Simulation summary

compound  space group  system  experimental value  theory  calculated band gap [eV]
Ga₄BP₄Sb  R3m, No. 160  -  -  HSE06  0.00
hafnium niobium molybdenum carbide (Hf₄NbMoC₆)  Amm2, No. 38  -  -  r²SCAN  0.00
intermetallic Zr₂Ni₃Sn₂  R3m, No. 160  -  -  HSE06  0.00
Pd₂AsTe  P6̄m2, No. 187  (112̄0) surface plane, 6.0 Å slab  -  MGGAC  0.00
Hf2Pd2Au  -  (001) film, about 10 Å thick (on the ordered crystal's own axes)  -  PBEsol  0.00
TlAsSe₃  P2₁, No. 4  -  -  LDA  0.58
Rh2AgZn3  Cmmm  -  -  vdW-DF3-opt1  0.00
intermetallic ZrNiBi  Cmcm, No. 63  -  -  HSE06+D3(BJ)  0.00
intermetallic BaIr₄In₆  -  (001) thin film, thickness ≈ 10 Å, indices referred to the ordered cell, Mg substituted for the outermost In  -  PBEsol  0.00
magnesium cadmium zinc sulfide (MgCd₂Zn₂S₅)  Imm2, No. 44  (0 1 0) surface plane, 7.9 Å slab  -  HISS+SOC  3.54
InGa₃AsSb₃  R3m, No. 160  (112̄0) surface plane, 10.8 Å slab  -  r²SCAN+D3(BJ)-ATM  0.77
Mg4RhNi  P4/mmm  (110) surface, 4.4 Å film  -  HSEsol  0.00
Mg8Ga2SnPb  I4/mmm  -  -  LDA  0.00
intermetallic Nb₂Fe  I4/mmm, No. 139  (1 0 0) surface plane, 6.2 Å slab  -  N12  0.00
Cu2Al  Cmcm  (001) surface, 8.5 Å film  -  WC  0.00
intermetallic RuCoNi₂  R3̄m, No. 166  (112̄0) surface plane, 3.8 Å slab  -  HSE06  0.00
hafnium zirconium nitride (HfZr₂N)  R3̄m, No. 166  (112̄0) surface plane, 6.4 Å slab  -  HSE06  0.00
LaYPt2  Amm2  (010) surface, 5.7 Å film  -  PBEsol  0.00
Rb₂CuAuCl₂Br₄  I4/mmm, No. 139  (1 0 0) surface plane, 7.4 Å slab  -  HISS  1.85
body-centered cubic Na  -  (1 1 1) surface plane, 19.3 Å slab  bulk Na (bcc, Im-3m): band gap 0 eV (a metal, no gap)  WC  0.00
CsRbK₂Pt₂Te₄  C2, No. 5  -  -  SCAN+rVV10  1.14
InGaSb2  Pmc21  (110) surface, 7.7 Å film  bulk Ga0.5In0.5Sb (alloy, F-43m): band gap 0.34 eV  HSE06  1.20
Cd₂Hg₂STe₃  R3m, No. 160  (112̄0) surface plane, 6.7 Å slab  -  HSEsol  1.65
calcium magnesium sulfide (Ca₅MgS₆)  C2/m, No. 12  -  -  HSE06  3.56
Ba₂Sr₂ZnHgBi₄  Cm, No. 8  -  -  HSE06  0.25
MgCu3Ga2  P63/mmc  -  -  HISS  0.00
ytterbium manganese germanide (YbMn₂Ge₂)  I4/mmm, No. 139  (1 0 0) surface plane, 7.8 Å slab  -  HISS  0.00
intermetallic BaPtGa  P2₁3, No. 198  (0 0 1) surface plane, 6.8 Å slab  -  r²SCAN+rVV10+SOC  0.00
intermetallic ZrNi₂Cu  I4/mmm, No. 139  (1 0 0) surface plane, 7.6 Å slab  -  HSE03+SOC  0.00
Zr6GeSb2  P-62m  -  -  BEEF-vdW  0.00
SnSSe  Pccm, No. 49  -  SnSSe (alloy, P-3m1): band gap 1.59 eV (nanostructure, diffuse reflectance)  r²SCAN50  5.09
intermetallic TaWMo₂  Imm2, No. 44  (0 1 0) surface plane, 4.5 Å slab  -  HISS  0.00